compound  space group  case  method  remark  result  experimental value
GeSbTe3  No. 160  (0001) in-plane biaxial strain of +3%  rev-vdW-DF2  doubtful  strain energy per atom 8.066 meV per atom  -
ordered Cd0.5Hg0.5Se  No. 123  -  r2SCAN  -  Debye temperature derived from elastic moduli 202.6 K  -
PbZrO3  No. 148  +0.5% [0001] uniaxial strain  r2SCAN  -  mean ε_trans -0.044 %  -
PbTiAs2O8  No. 12  -  WC  doubtful: it includes the strain energy of another functional's geometry  E_f -1.6 eV/atom  -
Re3Pt12Ni  No. 123  -  MS-PBEl  -  density of states N(E) averaged over approximately EF ± 0.4 eV 1.167 states/eV per atom; spin polarisation near the Fermi level -5.81 %; largest local magnetic moment (spin contribution) 0.965 μ_B  -
KTlAu2I4  No. 23  -  r2SCAN  -  average volume per atom 39 Å³/atom  -
Co3Pt2Ni  No. 156  -  SevenNet-l3i5 (machine-learned potential)  -  E_f 0.0 eV/atom  -
Al7P4As3  No. 160  -  evGW0@PBEsol  -  theoretical energy band gap 1.9 eV  -
Ni2Si  No. 225  -  PET-OMat-S (machine-learned potential)  -  average volume per atom 12 Å³/atom  Ni2Si (P63/mmc): volume = 10.51 Å³/atom (diffraction)
NaCrTe2  P-3m1  -  r2SCAN  -  lowest optical-branch frequency at the BZ center (negative for an imaginary mode) 106.5 1/cm  -
Ruddlesden-Popper Sr2SnO4  No. 139  -1% [110] uniaxial strain  PBEsol  -  strain energy per atom 0.752 meV per atom; longitudinal stress in uniaxial tension (+) or compression (−) -1.543 GPa  -
C10H12O8  No. 2  pressurized to 6 GPa  mBJ  doubtful  reciprocal of the direction-averaged inverse hole effective mass 8.422 m₀  -
WRu4NiAl2  No. 166  (10-10) in-plane biaxial strain of +2.4%, no out-of-plane cell relaxation  r2SCAN  -  theoretical energy band gap 0.0 eV  -
Cs4AuH3  No. 69  chemically ordered, Fmmm  r2SCAN  -  E_f -0.3 eV/atom  -
C5OsSe5  No. 15  using the C5FeSe5 cell parameters  r2SCAN0  -  theoretical minimum direct energy gap 2.667 eV  -
MoCo3  No. 139  -  r2SCAN  -  density of states N(E) averaged over approximately EF ± 0.2 eV 0.692 states/eV per atom; avg. Fermi velocity vF 3.354 10⁵ m/s; spin polarisation near the Fermi level -25.57 %; largest local magnetic moment (spin contribution) 1.423 μ_B  -
MoTlF6  No. 225  -  TASK  -  magnetization M 0.1 μ_B/atom  -
Hf2TiSiC4  No. 156  ordered, space group P3m1, 30% unlike pairs  PBEsol  -  average volume per atom 14 Å³/atom  -
GaAl5SbAs5  No. 25  -  LDA  -  effective mass of electrons 0.14 m₀  -
B3N  No. 65  -  HSE06  -  theoretical energy band gap 0.0 eV  -
MnRhNiGa  Pmmm  -  r2SCAN  -  density of states N(E) averaged over approximately EF ± 0.2 eV 0.333 states/eV per atom; avg. Fermi velocity vF 4.902 10⁵ m/s; spin polarisation near the Fermi level 8.09 %; VRH shear modulus G 61.38 GPa; polycrystalline Young's modulus (Hill) 165.1 GPa; largest local magnetic moment (spin contribution) 3.918 μ_B  -
NiAgCuAl  No. 47  (001) in-plane biaxial strain of +1%  EAM (force field)  doubtful: it relaxed to a cell whose proportions differ from the given one's by over 8%  average volume per atom 15 Å³/atom  -
CdPb4S5  I4/mmm  -2% uniaxial strain along [100]  GW (G0W0@HSE06)  -  theoretical energy band gap 1.2 eV  -
rhombohedral BiFeO3  No. 161  -  LDA  -  magnetization M 0.0 μ_B/atom  BiFeO3 (perovskite): saturation moment per atom = 0.01 μB (in a saturating field, 5 K, weak ferromagnetism of canted antiferromagnet, epitaxial film, SQUID magnetometry)
Li3AuTe2  No. 214  -  r2SCAN  -  E_f -0.9 eV/atom  -
CrO2Cl2  No. 4  pressurized to 1 GPa  HSE06+D3  -  maximum first-shell bond length around oxygen 1.551 Å; relative volume change -10.64 %  -
Ga4NP2Sb  No. 25  -  PET-MAD-S 1.6 (machine-learned potential)  without LO-TO splitting  highest Γ-point phonon frequency 465 1/cm  -
monoclinic Nb6C5  C2/m  -  PBEsol  -  density of states N(E) averaged over approximately EF ± 0.4 eV 0.348 states/eV per atom; VRH shear modulus G 175.7 GPa; polycrystalline Young's modulus (Hill) 429.7 GPa; νH 0.223; longitudinal acoustic velocity (polycrystalline average) 7.946 km s⁻¹; speed of sound (shear waves, polycrystal) 4.747 km s⁻¹  -
K2TaBiSe6  R3  -  r2SCAN  doubtful: the cells may differ in a second way, such as a distortion that only some of them made, so their differences needn't come from the stated change  average volume per atom 30 Å³/atom  -
Nb3Mn  P4/nmm  -  HSE12  not the ground state  density of states N(E) averaged over approximately EF ± 0.2 eV 0.725 states/eV per atom; spin polarisation near the Fermi level -19.66 %; largest local magnetic moment (spin contribution) 4.308 μ_B  -
antiperovskite Ba3SnO  -  -  r2SCAN  -  lattice parameter a 5.464 Å; crystal density 5.565 g/cm^3; nearest-neighbor distance averaged over all atoms 2.958 Å  a = 5.444 Å (single crystal, 295 K, single-crystal XRD)
SiH4  No. 15  -  rev-vdW-DF2  -  median photon energy hν for optical transitions 8.340 eV  -